- thortveitite-type In2Ge2O7 in C2/m, +1.2% biaxial strain in the (010) plane: HSE06@PBE calculated energy gap 3.37 eV; vs experiment: unstrained In2Ge2O7 (C2/m): band gap 4.43 eV
- orthorhombic AsTaF₈ in Cmmm: PET-MAD-S 1.6+D3(BJ) (machine-learned potential) formation energy from the elements -2.75 eV/atom
- Pt2P in P4/nmm: DFT (PBE) atomic volume 15.8 A^3/atom
- fluorite-type cobalt disilicide in Fm3̄m, uniaxially strained by +3% along [111]: DFT-LDA atomic volume 12.5 A^3/atom; vs experiment: unstrained CoSi2 (Fm-3m): volume 12.87 Å³/atom (diffraction)
- Zr₂Pt₂S₄Te₃Se, two-dimensional crystal: HSE03 (remark: doubtful: this k-mesh is coarse for a metal) workfunction 4.46 eV
- Ge4SSe3 in Pm, -1.6% biaxial strain in the (001) plane: rev-vdW-DF2 longest center-to-vertex distance in the S coordination polyhedron 2.490 Å, relative change in the (001) interplanar spacing 0.518 %
- trigonal Mn₂STe in P3m1: DFT (r2SCAN) (remark: not the ground state) calculated energy gap 0.42 eV
- tetragonal Pb₂NbZrO₆ in P4/mmm: DFT-LDA (remark: doubtful: it includes the strain energy of another functional's geometry) formation energy from the elements -2.55 eV/atom
- monoclinic Fe₂CoNi in P2/m, -2.4% (100) biaxial strain: DFT (PBE) calculated energy gap 0.00 eV
- trigonal B₆NP₂As₃ in P3m1: MACE-MPA-0 (machine-learned potential) formation energy from the elements -0.04 eV/atom
- tetragonal WMoO₆ in P4mm: PW91 lowest Γ-point phonon frequency excluding acoustic modes (imaginary reported as negative) -697.5 cm⁻¹
- cubic cadmium monoxide (CdO) in Fm3̄m: DFT (PBE) ν_H 0.341, polycrystalline longitudinal sound velocity 4.894 km/s, polycrystalline transverse sound velocity 2.402 km/s, θ_D from the mean sound velocity 335.8 K; vs experiment: Debye temperature 255 K (NaCl type, 298 K, diffraction, X-ray Debye-Waller factors)